{"formula": "SrHOI", "sg": "C2/m", "case": "on the lattice of SrHOBr", "xc": "DFT (r2SCAN)", "elastic Debye temperature [K]": 182.8}
{"formula": "AsGePPbSn", "sg": "P1", "xc": "DFT (r2SCAN)", "elastic Debye temperature [K]": 161.3}
{"formula": "Al2AsB2P3", "sg": "P3m1", "xc": "DFT-PBEsol", "elastic Debye temperature [K]": 544.5}
{"formula": "Al2MoTi3", "sg": "Cmmm", "case": "on the lattice of Ti3MoGa2", "xc": "DFT-PBEsol", "elastic Debye temperature [K]": 455.2}
{"formula": "Cd2CuC10N4O8H14Cl4", "sg": "P-1", "xc": "hybrid DFT (HSE06)", "elastic Debye temperature [K]": 249.1}
{"formula": "CsTlIn2Cl4", "sg": "P2/m", "xc": "DFT (r2SCAN)", "elastic Debye temperature [K]": 118.5}
{"formula": "orthorhombic GePd", "xc": "hybrid DFT (HSE06)", "elastic Debye temperature [K]": 309.6, "measured": "Debye temperature = 299 K (orthorhombic MnP-type, ceramic, calorimetric, low-temperature specific heat fit below 6 K)"}
{"formula": "Ba4AsTe2I", "sg": "I4/mmm", "xc": "DFT (r2SCAN)", "elastic Debye temperature [K]": 174.6}
{"formula": "Li2S4ScY", "sg": "P2/m", "case": "on the lattice of Li2YScSe4", "xc": "DFT-PBEsol", "elastic Debye temperature [K]": 322.7}
{"formula": "Cs2NiF4", "sg": "I4/mmm", "xc": "MACE-MPA-0 (machine-learned potential)", "elastic Debye temperature [K]": 234.0}
{"formula": "S2ScSr", "sg": "R-3m", "case": "on the lattice of CaScS2", "xc": "DFT-PBEsol", "elastic Debye temperature [K]": 467.0}
{"formula": "γ′-Ni3Al", "sg": "Pm-3m", "xc": "DFT-PBEsol", "elastic Debye temperature [K]": 522.1, "measured": "Debye temperature = 462 K (from elastic constants, from measured elastic constants)"}
{"formula": "Be2Ge2P3Sb", "sg": "C2", "case": "on the lattice of Be2Ge2P3As", "xc": "DFT-PBEsol", "elastic Debye temperature [K]": 466.7}
{"formula": "In5GaP3Sb3", "sg": "Pmm2", "xc": "SevenNet-l3i5 (machine-learned potential)", "elastic Debye temperature [K]": 218.6}
{"formula": "IrC6N6H3", "sg": "P-31m", "xc": "DFT-PBEsol", "elastic Debye temperature [K]": 420.1}
{"formula": "CdHf", "sg": "P4/nmm", "xc": "DFT (r2SCAN)", "elastic Debye temperature [K]": 224.9}